First-principles data

Task: estimate the r²SCAN result for C1 Ge1 Hf2 [P63/mmc, hexagonal].
Answer: volume 15.8 Å³/atom

Task: estimate the rev-vdW-DF2 result for Ba1 In4 Ir1 [Pmma, orthorhombic].
Answer: volume 25.5 Å³/atom
When Ba1 In4 Ir1 (Pmma) is measured, the volume is 25.03 Å³/atom (273 K, diffraction).

Q: What does r²SCAN give for Ni5 Pt4 [I4/mmm, tetragonal]?
A: The formation energy is -0.10 eV/atom.

Task: estimate the r2SCANh, of the electrons alone, at long wavelengths result for rosiaite-type calcium metaantimonate.
Answer: birefringence 0.169 and refractive index 1.798

Task: estimate the derived from AMSET without the carriers' screening of phonons (r2SCAN's bands fitted to HSE06's, with spin-orbit coupling), and from the phonons' Boltzmann equation (r2SCAN) result for Hg1 S4 Zn3 [Pmn21, orthorhombic].
Answer: peak figure of merit with electrons at 900 K for the lattice scaled from 300 K 0.245

Q: What does HSE06 give for Na5 O5 V1 [Pbcm, orthorhombic] (temperature: 300)?
A: The lattice thermal conductivity in its best direction at 300 K by the Boltzmann equation in HSE06 is 1.99 W/(m K), the mean lattice thermal conductivity with one isotope of each element at 300 K by the Boltzmann equation in HSE06 is 1.79 W/(m K), the share of the heat-carrying phonons' scattering that is by four-phonon collisions at 300 K by the Boltzmann equation in HSE06 is 14.4 %, the free path beyond which half of the heat is carried at 300 K by the Boltzmann equation in HSE06 is 8.7 nm, the lattice thermal conductivity along a at 300 K by the Boltzmann equation in HSE06 is 1.91 W/(m K) and the lattice thermal conductivity along b at 300 K by the Boltzmann equation in HSE06 is 1.45 W/(m K).

Q: What does r²SCAN give for the orthorhombic yttrium orthoaluminate (012) surface?
A: The surface energy is 1.82 J/m2.

Task: estimate the r²SCAN result for Cs1 Cu1 Se2 [P21/c, monoclinic].
Answer: volume 29.0 Å³/atom